DFT results

PBEsol run on Ti2Ni (I4/mmm) finished: volume = 14.1 A^3/atom; vs experimental value: Ti2Ni (Fd-3m): volume 15.11 Å³/atom (diffraction)
PBEsol run on Cs3Cu2I (No. 123) finished: calculated VBM–CBM gap = 0.00 eV
PBEsol run on ST12 Si finished: onset energy of strong light absorption (abs. coeff. 10/μm) = 1.635 eV, reflectivity at 589 nm = 62.34 %, real refractive index (589 nm) = 6.916, optical extinction coefficient at a wavelength of 589 nm = 3.287, real refractive index (193 nm) = 0.637, optical extinction coefficient at a wavelength of 193 nm = 2.749; vs experimental value: Si (Fd-3m): refractive index 3.45 (300 K)
PBEsol run on Ba4Hg3Ga (No. 25) finished: calculated VBM–CBM gap = 0.00 eV
RPA@r2SCAN run on BiInAs2 (No. 160) (remark: doubtful: it includes the strain energy of another functional's geometry) finished: E_form = 0.05 eV/atom
r2SCAN+rVV10 run on MoWCo8Pt2 (No. 31), m/n superlattice, m = 2, n = 2 (remark: doubtful) finished: electronic DOS in a window of about ±0.4 eV centered on the Fermi energy = 0.927 states/eV per atom, spin polarisation in the vicinity of the Fermi level = -47.68 %, largest single-site spin moment (m_max) = 1.881 μB
r2SCAN run on Ir3SiGe (No. 13), m/n superlattice, m = 2, n = 2 finished: E_form = -0.43 eV/atom
BEEF-vdW run on Ti4CN (No. 119), m/n superlattice, m = 1, n = 1 finished: electronic DOS in a window of about ±0.4 eV centered on the Fermi energy = 0.636 states/eV per atom